Simulation summary

compound & space group & case & theory & remark & result & measured \\
\hline
tin sulfide SnS$_{2}$ & I$\bar{4}$2d, No. 122 & +1.2% biaxial strain parallel to (001) & PBE & - & ε$_{zz}$ (z normal to the (001) plane) -1.284 % & - \\
NaGe2 & P-3m1 & - & PBEsol & - & density of states within about 0.2 eV of the Fermi energy 0.451 states/eV per atom; mean Fermi velocity ⟨v$_{F}$⟩ 5.110 10⁵ m/s; polycrystalline shear modulus in the Voigt-Reuss-Hill approximation 17.05 GPa; E$_{Hill}$ 43.78 GPa; c$_{11}$ 96.22 GPa; c$_{12}$ 28.58 GPa & - \\
ordered BaHf$_{0.5}$Zr$_{0.5}$O$_{3}$ & P4/mmm, No. 123 & - & SCAN & - & computed direct band gap 4.047 eV & - \\
α-Li$_{2}$O & - & +3.6% biaxial strain parallel to (110) & PBE+D3 & without LO-TO splitting & highest-frequency Γ mode without LO–TO splitting 546 cm^-1 & unstrained Li2O (antifluorite, Fm-3m): highest zone-centre phonon 520 cm⁻¹ (powder, Raman spectroscopy) \\
tungsten iron copper antimonide WFeCu$_{2}$Sb$_{2}$ & P4mm, No. 99 & +1.5% [110] uniaxial strain & PBEsol & - & net magnetic moment μ 0.00 Bohr magnetons per atom & - \\
manganese zinc iron oxide MnZnFe$_{4}$O$_{8}$ & F$\bar{4}$3m, No. 216 & - & PBE+U & - & maximum site-projected spin moment 4.470 Bohr magnetons & - \\
cubic perovskite BaZrO$_{3}$ & - & -2.4% axial strain along [110] at fixed cross-section & r²SCAN & - & harmonic mean of the directional hole effective masses 1.213 m_0; strain-induced change in total energy 8.995 meV per atom; uniaxial stress (+ tensile, − compressive) -7.577 GPa & - \\
ordered Hf$_{0.4}$Zr$_{0.2}$Ti$_{0.4}$N & R$\bar{3}$m, No. 166 & +1.5% [0001] uniaxial strain & r²SCAN & - & density of states within about 0.2 eV of the Fermi energy 0.389 states/eV per atom & - \\
CuAu-I-type GaSb$_{0.5}$As$_{0.5}$ & - & - & PBE+D3(BJ) & - & volume per atom 26.1 Å³/atom & - \\
Li-In-Pb-Sn compound Li$_{4}$In$_{2}$PbSn & R$\bar{3}$m, No. 166 & at the lattice parameters of Li$_{4}$Cd$_{2}$PbSn & PBE & - & density of states within about 0.2 eV of the Fermi energy 0.313 states/eV per atom & - \\
mercury tin sulfide HgSnS$_{2}$ & P4/mmm, No. 123 & - & PBEsol & - & density of states within about 0.2 eV of the Fermi energy 0.233 states/eV per atom; mean Fermi velocity ⟨v$_{F}$⟩ 8.273 10⁵ m/s & - \\
Fe-Co-Pt compound FeCo$_{2}$Pt & P2/m, No. 10 & shear strain of +2.25% between the [010] and [100] directions & LDA & - & density of states within about 0.2 eV of the Fermi energy 0.992 states/eV per atom; mean Fermi velocity ⟨v$_{F}$⟩ 2.890 10⁵ m/s; near-E$_{F}$ spin polarization -44.73 %; maximum site-projected spin moment 2.555 Bohr magnetons; strain-induced change in total energy 2.486 meV per atom; stress in shear 3.031 GPa & - \\
orthorhombic RuB$_{2}$ & - & +1.6% biaxial strain parallel to (001) & PBEsol & - & density of states within about 0.2 eV of the Fermi energy 0.217 states/eV per atom; strain-induced change in total energy 8.710 meV per atom; half-trace of the in-plane stress tensor (compression negative) 9.636 GPa & - \\
Au-Ag-Pd-In compound AuAgPd$_{2}$In$_{2}$ & P$\bar{6}$m2, No. 187 & - & PET-OMat-S (machine-learned potential) & - & c$_{44}$ 6.31 GPa; Poisson's ratio (Voigt–Reuss–Hill average) 0.439; longitudinal acoustic velocity (polycrystalline average) 3.255 km s⁻¹; speed of sound (shear waves, polycrystal) 1.075 km s⁻¹; elastic-constant Debye temperature T$_{D}$ 138.2 K & - \\
GeSb2Se4 & - & sheet & HSE06 & - & computed direct band gap 0.630 eV & - \\
lanthanum scandium oxide LaScO$_{3}$ & P3m1, No. 156 & - & PBEsol & - & E$_{f}$ -3.39 eV per atom & - \\
rocksalt LiCl & Fm$\bar{3}$m, No. 225 & under an applied pressure of 6 GPa & GLLB-SC & - & conduction-band effective mass 0.45 m_0 & - \\
ordered W$_{0.5}$Mo$_{0.5}$STe & P$\bar{6}$m2, No. 187 & - & rev-vdW-DF2 & - & cell parameter a 3.344 Å; lattice parameter c 13.20 Å; crystallographic density D$_{x}$ 7.781 g/cc; average nearest-neighbor distance 2.583 Å; minimum first-shell distance around S 2.453 Å; distance from sulfur to the furthest atom in its first coordination sphere 2.453 Å & - \\
Sc2PbSe4 & Pnma & - & PET-OMAD-S (machine-learned potential) & - & volume per atom 23.8 Å³/atom & - \\
SbBN2 & C2/m & -2.4% biaxial strain in the (100) plane & rVV10 & - & distance from antimony to the furthest atom in its first coordination sphere 2.087 Å; ε$_{zz}$ (z normal to the (100) plane) 1.899 % & - \\
Ti2CN & Pmmn & - & PBEsol & - & distance from nitrogen to the furthest atom in its first coordination sphere 2.140 Å & - \\
Mg4CuBi2Sb3 & Pm & - & PET-OMAD-S (machine-learned potential) & - & bulk modulus K 32 GPa & - \\
scandium chromium hydride ScCrH$_{2}$ & Pmmm, No. 47 & +2% axial strain along [001] at fixed cross-section & MACE-MPA-0 (machine-learned potential) & - & frequency of the lowest Γ-point optical mode (negative values denote imaginary frequencies) 142.7 cm^-1 & - \\
ordered In$_{0.8}$Al$_{0.2}$P & R3m, No. 160 & +2% [0001] uniaxial strain & PBEsol & - & computed band gap 0.74 eV & In0.8Al0.2P (P63mc): band gap 1.8 eV (nanostructure, 300 K, broad cathodoluminescence peak assigned to the shell) \\